Crystal	Symmetry	Functional	Result	lab value
CaC2	C2/m	r²SCAN	volume 14.5 Å³/atom	CaC2 (P-1): volume = 16.32 Å³/atom (diffraction)
Mo2O3	Pbca	r2SCAN+U	largest atomic moment 1.71 μB; magnetisation 0.00 T	-
Y3MnC4	Immm	r²SCAN	volume 14.0 Å³/atom	-
V4HO4(PO4)	P4/n	r2SCAN+U	magnetic moment 0.00 μB/atom	-